Calculated properties

| Compound | Space group | System | Functional | Remark | Result | observed |
|---|---|---|---|---|---|---|
| TaVSn2 | I4mm | - | r2SCAN+rVV10+SOC | - | ΔH_f 0.01 eV per atom | - |
| TiAgCu2 | Fm-3m | - | PBEsol | without LO-TO splitting | maximum zone-center phonon frequency (no LO-TO splitting) 246 cm^-1 | - |
| CsCl-type lithium auride | Pm-3m | (1+1) SL | SCAN | - | electronic DOS in a window of about ±0.4 eV centered on the Fermi energy 0.221 states/eV per atom | - |
| wurtz-stannite copper zinc silicon sulfide | - | pressurized to 2.5 GPa | DSH | - | calculated band-gap energy 3.37 eV | Cu2ZnSiS4 (orthorhombic, wurtzite-derived, Pmn21) at ambient pressure: band gap = 3.25 eV |
| fluorite-type nickel disilicide | - | uniaxial [110] strain of +1% | GFN1-xTB (tight binding) | - | E_strained − E_unstrained 0.022 meV atom⁻¹; uniaxial stress (tension positive) 0.088 GPa | - |
| L11 PtPd | R-3m | - | LDA | - | lowest zone-center optical phonon frequency (negative if imaginary) 110.1 cm^-1 | - |
| Hf2PtSe6 | R-3 | constrained to the Hf2ZrSe6 lattice | r2SCAN+D3(BJ)+SOC | - | calculated band-gap energy 0.90 eV | - |
| Ca2LaLu | P4mm | - | PBEsol | - | Debye temperature derived from elastic moduli 178.2 K | - |
| Ba2SrPbTeS3 | Pm | - | r2SCAN | - | average distance from Te to its 6 nearest neighbors 3.317 Å; average distance from S to its 6 nearest neighbors 3.167 Å | - |
| niobium arsenide | I4_1md | - | PET-OMAD-S (machine-learned potential) | - | incompressibility 155 GPa | bulk modulus = 180 GPa (tetragonal, high-pressure XRD) |
| rhombohedral ScCuO2 | - | biaxial ε_∥ = +0.5%, (11-20) plane | MACE-MPA-0 (machine-learned potential) | without LO-TO splitting | maximum zone-center phonon frequency (no LO-TO splitting) 639 cm^-1 | - |
| MgZnAl | I4mm | - | HSE06 | without LO-TO splitting | maximum zone-center phonon frequency (no LO-TO splitting) 242 cm^-1 | - |
| Ir6SiGe | I-42m | uniaxial [001] strain of +2.25% | LDA | - | cell volume per atom 13.9 Å^3/atom | - |
| YMn2Ga2C | P4/mmm | - | LDA | - | electronic DOS in a window of about ±0.2 eV centered on the Fermi energy 0.666 states/eV per atom; spin polarisation near the Fermi level -23.88 %; largest atomic spin magnetic moment 0.941 Bohr magnetons | - |
| CsMgTlF4 | I4mm | - | r2SCAN+D3(BJ) | - | calculated band-gap energy 4.86 eV | - |
| Cd2STe | P3m1 | - | HSE06 | - | calculated minimum vertical band gap 0.884 eV | - |